DFT results

hexagonal IrSi₃ (P6₃mc, hexagonal); r2SCAN; net magnetic moment μ 0.00 μ_B/atom
Ce3Pd3Bi4 (I-43d); PBE+D3; longitudinal sound velocity 3.57 km/s; transverse speed of sound 1.89 km/s; TD 217 K
orthorhombic AlSmO₃ (Pnma, orthorhombic); HSE06+D3; average volume per atom 10.1 A^3/atom; vs experimental value: volume 10.46 Å³/atom (diffraction)
CdCl2-type CoCl₂; vdW-DF3-opt2; average volume per atom 19.8 A^3/atom; vs experimental value: volume 21.09 Å³/atom (diffraction)